Mg<sub>12</sub>Ni<sub>5</sub>Ti<sub>2</sub>O<sub>21</sub> [C2] by DFT-r2SCAN (remark: the magnetic order is undecided) => largest local moment 1.64 μ_B, magnetization 0.06 T, energy by which FM order is favored over the best competing order -2 meV per magnetic atom
ordered NaMg<sub>2</sub>In<sub>0.8</sub>Ga<sub>0.2</sub>Te<sub>4</sub> [I-4] by r2SCAN+rVV10 => density 4.08 g/cc, energy relative to the most stable decomposition products 26 meV atom⁻¹, cohesive energy E<sub>c</sub> 3.03 eV/atom
Hf<sub>2</sub>In (11-20) [P6<sub>3</sub>/mmc] by DFT-r2SCAN => E<sub>vac</sub> − E<sub>F</sub> 3.37 eV
ordered Hf<sub>0.5</sub>Zr<sub>0.5</sub>Se<sub>2</sub> [P-3m1] by r2SCAN+rVV10 => compression modulus 35 GPa
AlNbTe<sub>2</sub>Br<sub>5</sub> [C2/m] by r2SCAN+rVV10 => formation energy from the elements -0.90 eV/atom
Zn5Te4Se [C2] by DFT-r2SCAN => shear modulus 26 GPa, Young's modulus 67 GPa
GdZr6WO16 [I422] by DFT-r2SCAN => formation energy from the elements -3.49 eV/atom
K<sub>2</sub>SrTh<sub>4</sub>Mg<sub>6</sub>P<sub>6</sub>N<sub>4</sub>S [I4/mmm] by DFT-HSE06 => calculated direct band gap 1.25 eV
CaMg<sub>15</sub>Ge<sub>16</sub>AsN<sub>31</sub> [P1], no spin by DFT-r2SCAN => density 4.44 g/cc, cohesive energy E<sub>c</sub> 4.44 eV/atom
B3 BeS by DFT-r2SCAN => calculated direct band gap 6.21 eV
Sc<sub>4</sub>SeS<sub>4</sub> [C222<sub>1</sub>] by DFT-r2SCAN => compression modulus 82 GPa
SrThW4Si4C2 [P4/mmm] by DFT-r2SCAN => net magnetization 0.00 μB per atom
Na<sub>2</sub>BaCu<sub>2</sub>Mo<sub>3</sub>O<sub>12</sub> [I4<sub>1</sub>/acd] by DFT-HSE06 => calculated direct band gap 2.49 eV, calculated E<sub>g</sub> (with SOC) 2.47 eV
Zr<sub>7</sub>N<sub>8</sub> (-212) [P-1] by DFT-r2SCAN (remark: on (−212), C next to Zr, H to N) => r2SCAN energy of CH<sub>4</sub> fragments coadsorbed on neighboring sites 0.23 eV
Ca<sub>3</sub>Zr<sub>5</sub>O<sub>13</sub> [P-1] by DFT-r2SCAN => compression modulus 132 GPa
TlGa<sub>8</sub>Al<sub>7</sub>As<sub>16</sub> [I-42m] by DFT-HSE06 => density 4.78 g/cc, energy relative to the most stable decomposition products 14 meV atom⁻¹
Au<sub>5</sub>In<sub>6</sub>Se<sub>12</sub>I [Fmm2] by HSEsol => formation energy from the elements -0.40 eV/atom
Pt<sub>7</sub>ZnGa<sub>4</sub> (102) [P4mm] by DFT-r2SCAN => surface energy 1.25 J m⁻²
CdCN<sub>2</sub> [R-3m] by r2SCAN+rVV10 => compression modulus 103 GPa
MgGa2Te4 [Pc] by r2SCAN+rVV10 => net magnetization 0.00 μB per atom
Na<sub>2</sub>Ba<sub>4</sub>O<sub>5</sub> [P-3m1] by DFT-HSE06 => calculated bandgap 3.64 eV
Pd<sub>13</sub>Be<sub>11</sub>Ga<sub>2</sub> [Cmmm] by DFT-r2SCAN => net magnetization 0.00 μB per atom
Ta<sub>2</sub>O<sub>5</sub> [C2/m] by DFT-HSE06 => calculated direct band gap 4.63 eV [observed: Ta2O5 (Amm2): band gap 4.0 eV (powder, diffuse reflectance)]
Mn<sub>4</sub>GeS<sub>8</sub> [F222] by DFT-r2SCAN => atomic volume 20.2 A^3/atom
Ac<sub>2</sub>O<sub>3</sub> (01-11) [P-3m1] by HSE06, as a correction to r2SCAN => HSE06 E<sub>vac</sub> − E<sub>VBM</sub> at the most stable surface 5.53 eV, EA (HSE06) 0.57 eV
ordered CaTe<sub>0.5</sub>Se<sub>0.5</sub> (21-30) [P6<sub>3</sub>/mmc] by r2SCAN+rVV10 => surface energy 0.75 J m⁻²
LiLa<sub>2</sub>CuO<sub>6</sub> [R-3] by DFT-r2SCAN => atomic volume 11.2 A^3/atom
MgTi<sub>3</sub>N [Pm-3m] by DFT-r2SCAN => density 4.14 g/cc, energy relative to the most stable decomposition products 97 meV atom⁻¹, cohesive energy E<sub>c</sub> 4.89 eV/atom, density of states at the Fermi energy 0.59 per eV per atom
patronite VS4 [C2/c], neutral V vacancy, V-rich by r2SCAN+rVV10 => formation enthalpy 4.29 eV
La<sub>2</sub>NiSiO<sub>6</sub> [R-3] by DFT-r2SCAN => compression modulus 190 GPa
Ni<sub>8</sub>PdPt<sub>3</sub>Ir<sub>4</sub>O<sub>32</sub> [Pmm2] by DFT-r2SCAN (remark: the magnetic order is undecided) => net magnetization 0.19 μB per atom
C49 ZrSi<sub>2</sub> (021) by PET-MAD, on structures that it relaxed and DFT didn't (remark: on (021), next to Si and Zr) => activation energy for dissociative chemisorption of N<sub>2</sub>(g) (ML potential energies and geometries) 0.92 eV, N<sub>2</sub> dissociation barrier from the adsorbed state, with energies and relaxed structures from a machine-learned interatomic potential 1.06 eV, transition-state energy E<sub>TS</sub> for dissociative adsorption of N<sub>2</sub> (ML force field for both relaxation and energies) 0.92 eV, N<sub>2</sub> dissociation final-state energy E<sub>FS</sub> (adjacent fragments, ML potential energies and geometries) -1.60 eV